Computed values

Sr3HfZrO7 (I4mm); WC; average electron effective mass: 0.51 m_0
monoclinic Na6S7Sn2 (C2/c), -2.25% biaxial strain parallel to (100), zero out-of-plane strain; DFT (PBE) (remark: doubtful: the k-points may have missed a band edge, or a crossing of bands); theoretical VBM–CBM gap: 2.07 eV
orthorhombic Ca2F6Fe (Cmce); r2SCAN meta-GGA; largest atomic spin magnetic moment: 3.700 Bohr magnetons
orthorhombic Ni2Si3Zr3 (Cmcm); DFT (PBE); heat of formation: -0.93 eV/atom
orthorhombic PdSSe (Pca21), biaxially strained by +2% in the (001) plane; DFT (PBEsol); theoretical VBM–CBM gap: 0.00 eV; vs expt.: unstrained PdSSe (PdS2 type): band gap 0.65 eV
cubic Ca3Ga (Fm-3m); r2SCAN meta-GGA; cell volume per atom: 30.3 Å3/atom
monoclinic N2OSiZr (Cc), at the lattice parameters of GeSiN2O; DFT (PBEsol); average electron effective mass: 1.64 m_0
orthorhombic CGe2Si5Sn2 (Imm2), at 6 gigapascals; DFT (PBE); D(EF): 0.123 states/eV per atom
cubic B12Th (Fm-3m), at 10 gigapascals; vdW-DF-cx; N(E) within ~0.4 eV of EF: 0.126 states/eV per atom
hexagonal MoN2V (P-6m2), +1.5% strain applied along the [11-20] axis; DFT (PBEsol); N(E) within ~0.2 eV of EF: 0.496 states/eV per atom; avg. Fermi velocity vF: 4.046 10⁵ m/s
GeSb2Se2Te2, 2D sheet, strained +0.75% along both in-plane axes; DFT (PBE); average electron effective mass: 0.13 m_0
monoclinic As2Se3 (C2/m); PBE+D3(BJ); cell volume per atom: 22.8 Å3/atom; vs expt.: volume 23.13 Å³/atom (diffraction)
Sc3InN4 (R-3m); DFT-LDA; theoretical minimum direct energy gap: 1.554 eV
In2SeTe, 2D sheet, strained +2% along both in-plane axes; SCAN; hole eff. mass (directional harmonic avg.): 0.646 m_0
beta-CdH2O2, biaxially strained by -0.5% in the (0001) plane; r²SCAN+D3(BJ); lattice strain perpendicular to the (0001) planes: 0.457 %
rhombohedral FePd (R-3m), collinear AFM, moments changing sign from one (10-11) plane to the next; DFT (PBEsol); calculated density: 10.25 g/cm3; mean nearest-neighbour (NN) spacing: 2.618 Å
CaF2-type CoSi2, +3% strain applied along the [111] axis; GFN1-xTB (tight binding); cell volume per atom: 13.8 Å3/atom; vs expt.: unstrained CoSi2 (Fm-3m): volume 12.87 Å³/atom (diffraction)
cubic O3PbTi (Pm-3m); revPBE; theoretical minimum direct energy gap: 1.707 eV
monoclinic CdCu2O4Sn (C2/m); DFT (PBEsol); lowest optical phonon frequency at Γ (imaginary shown as negative): 78.34 cm^-1
orthorhombic LiNa2S3 (Amm2), biaxially strained by -2% in the (001) plane; r2SCAN meta-GGA; average electron effective mass: 0.32 m_0
Ga3P2As (P3m1); r²SCAN+rVV10; shear modulus (VRH average): 54.40 GPa; polycrystalline Young's modulus (Hill): 134.5 GPa; single-crystal elastic constant C11: 167.7 GPa; single-crystal elastic constant C12: 47.84 GPa; single-crystal elastic constant C13: 39.17 GPa
tetragonal Ca2O6ScV (I4/m), biaxially strained by -1% in the (001) plane; DFT-LDA; strain energy per atom: 2.224 meV per atom; average in-plane stress (σxx + σyy)/2 (tensile > 0): -3.318 GPa
trigonal SSeZn2 (P3m1), +2% biaxial strain parallel to (0001), zero out-of-plane strain; mBJ; average electron effective mass: 0.23 m_0
wurtzite InAs (P63mc); DFT (PBEsol) (remark: doubtful); single-crystal elastic constant C44: 20.51 GPa; Voigt-Reuss-Hill Poisson ratio ν_VRH: 0.305; empirically predicted hardness HV: 3.764 GPa; longitudinal acoustic velocity (polycrystalline average): 3.989 km/s; isotropic aggregate VS: 2.113 km/s; ΘD (elastic): 231.0 K; vs expt.: InAs (F-43m): Poisson's ratio 0.28 (polycrystal), longitudinal speed of sound 4.35 km/s, transverse speed of sound 2.35 km/s, Debye temperature 262 K; InAs (zincblende, F-43m): Knoop hardness 374 kgf/mm², or 3.67 GPa (300 K)
Fe3Li3Se4 (Cm), -1.5% biaxial strain in the (001) plane; SevenNet-l3i5 (machine-learned potential) (remark: doubtful: it relaxed to a cell whose proportions differ from the given one's by over 8%); strain energy per atom: 1.859 meV per atom; average in-plane stress (σxx + σyy)/2 (tensile > 0): -1.010 GPa
antiperovskite CTlY3 (Pm-3m); PET-OMat-S (machine-learned potential); cell volume per atom: 23.8 Å3/atom
In2Al3NP4 (R3m), at 6 GPa; SevenNet-0 (machine-learned potential); cell volume per atom: 19.1 Å3/atom
trigonal Al4GaN6Y (P3m1); SevenNet-0 (machine-learned potential); single-crystal elastic constant C11: 272.8 GPa; single-crystal elastic constant C12: 114.8 GPa; single-crystal elastic constant C13: 103.2 GPa; single-crystal elastic constant C33: 286.7 GPa; single-crystal elastic constant C44: -28.04 GPa
tetragonal Ta3W4 (I4mm); r2SCAN meta-GGA; N(E) within ~0.2 eV of EF: 0.706 states/eV per atom
triclinic H8Li2TiZn (P-1), +3% strain applied along the [001] axis; DFT (PBEsol); cell volume per atom: 8.4 Å3/atom
YSc5N6 (Pmmm); mBJ; theoretical minimum direct energy gap: 0.972 eV
tetragonal Pb2STe (P4/mmm), strained +3.6% in shear between [110] and [001]; DFT (PBEsol); strain energy per atom: 1.754 meV per atom; shear component of the stress tensor: 0.553 GPa